{"compound": "rhombohedral P2RuZn", "space_group": "R3m, No. 160", "system": "+1.6% isotropic strain within the (0001) plane", "method": "PBEsol", "cell volume per atom [Å^3/atom]": 18.7}
{"compound": "hexagonal SSeV", "space_group": "P6_3mc, No. 186", "system": "in the SnSSe lattice", "method": "PBE+D3(BJ)", "⟨d_NN⟩ [Å]": 2.490, "average distance from the V site to its 6 nearest neighbors [Å]": 2.525}
{"compound": "Mo3ReS8", "space_group": "Imm2", "method": "GFN1-xTB (tight binding)", "remark": "doubtful: it relaxed to a cell whose proportions differ from the given one's by over 8%", "lowest zone-centre optic mode frequency (negative when imaginary) [cm-1]": 18.19}
{"compound": "orthorhombic AlW2", "space_group": "Fmmm, No. 69", "method": "MACE-MPA-0 (machine-learned potential)", "cell volume per atom [Å^3/atom]": 15.4}
{"compound": "monoclinic GeN2OSi", "space_group": "Cm, No. 8", "system": "-1.5% isotropic strain within the (100) plane", "method": "PBEsol", "cell volume per atom [Å^3/atom]": 12.6}
{"compound": "hexagonal Pb3Zn", "space_group": "P6_3/mmc, No. 194", "method": "PBE", "calculated VBM–CBM gap [eV]": 0.00}
{"compound": "rhombohedral KNbO3", "system": "+0.8% isotropic strain within the (0001) plane", "method": "HSE06@PBE", "calculated VBM–CBM gap [eV]": 4.33}
{"compound": "tetragonal BrClInK", "space_group": "P4mm, No. 99", "system": "-1% isotropic strain within the (100) plane", "method": "MACE-MPA-0 (machine-learned potential)", "strain energy [meV/atom]": 0.704, "average in-plane normal stress (+ tensile, − compressive) [GPa]": -0.377}
{"compound": "rhombohedral GaN5Sc4", "space_group": "R-3m, No. 166", "method": "PBE", "conduction-band effective mass [m_e]": 0.31}
{"compound": "HfGe2SiO8", "space_group": "Pmmm", "method": "PBE", "remark": "without LO-TO splitting", "highest optical phonon frequency at Γ [cm-1]": 875}
{"compound": "vacancy-ordered double perovskite Cl6Cs2Pd", "space_group": "Fm-3m, No. 225", "method": "LDA", "remark": "doubtful", "directionally averaged hole effective mass (harmonic mean) [m_e]": 2.352}
{"compound": "cubic AsNiSe", "space_group": "P2_13, No. 198", "system": "P = 4 GPa", "method": "PBE", "cell volume per atom [Å^3/atom]": 16.3, "measured": "AsNiSe (P213) at ambient pressure: volume 16.66 Å³/atom (diffraction)"}
{"compound": "cubic Ga4PSb3", "space_group": "P-43m, No. 215", "method": "PBEsol", "remark": "doubtful", "density of states N(E) averaged over approximately E_F ± 0.2 eV [states/eV per atom]": 0.022}
{"compound": "LiMnS2", "space_group": "C2/m", "method": "HSE06", "remark": "not the ground state", "calculated VBM–CBM gap [eV]": 0.00}
{"compound": "cubic CdIn4MgO8", "space_group": "F-43m, No. 216", "method": "PBEsol", "lowest zone-centre optic mode frequency (negative when imaginary) [cm-1]": 80.62, "average electronic part of the relative permittivity": 4.467, "direction-averaged n(0)": 2.114, "optical anisotropy Δn (n_e − n_o)": 0.000}
{"compound": "orthorhombic AgW", "space_group": "Pmma, No. 51", "method": "rev-vdW-DF2", "ΔH_f [eV atom⁻¹]": 0.69}